Calculated properties

- CaC2-type barium carbide: B3LYP cell volume per atom 23.9 Å^3/atom
- calcite-type iron carbonate: optB88-vdW cell volume per atom 9.7 Å^3/atom; vs experiment: volume 9.77 Å³/atom (diffraction)
- orthorhombic SiSe2 (Ibam): rev-vdW-DF2 cell volume per atom 27.8 Å^3/atom; vs experiment: volume 28.25 Å³/atom (diffraction)
- β-iron monoboride: vdW-DF-cx cell volume per atom 7.8 Å^3/atom; vs experiment: volume 8.23 Å³/atom (300 K, diffraction)
- zircon-type LuPO4 (I41/amd): optB86b-vdW cell volume per atom 11.6 Å^3/atom; vs experiment: volume 11.40 Å³/atom (diffraction)
- CsB3O5 (P212121): r2SCAN+D3 cell volume per atom 13.3 Å^3/atom; vs experiment: volume 13.49 Å³/atom (diffraction)
- cubic zirconia (Fm-3m, cubic): r²SCAN cell volume per atom 11.0 Å^3/atom; vs experiment: volume 10.99 Å³/atom (diffraction)
- Li2ZrF6 (P-31m): BEEF-vdW cell volume per atom 11.8 Å^3/atom; vs experiment: volume 11.09 Å³/atom (diffraction)
- δ-AuSn (P63/mmc, hexagonal): PET-MAD (a learned potential that was trained on r2SCAN), at its own relaxed structure and not DFT's cell volume per atom 23.0 Å^3/atom; vs experiment: volume 22.35 Å³/atom (diffraction)
- TmAu3 (Pmmn, orthorhombic): PBE+D3 cell volume per atom 18.8 Å^3/atom; vs experiment: volume 18.83 Å³/atom (diffraction)
- copper aluminate spinel: AM05 cell volume per atom 9.4 Å^3/atom; vs experiment: volume 9.40 Å³/atom (diffraction)
- IrS2 (Pnma): PET-MAD (a learned potential that was trained on r2SCAN), at its own relaxed structure and not DFT's cell volume per atom 16.9 Å^3/atom; vs experiment: volume 16.54 Å³/atom (diffraction)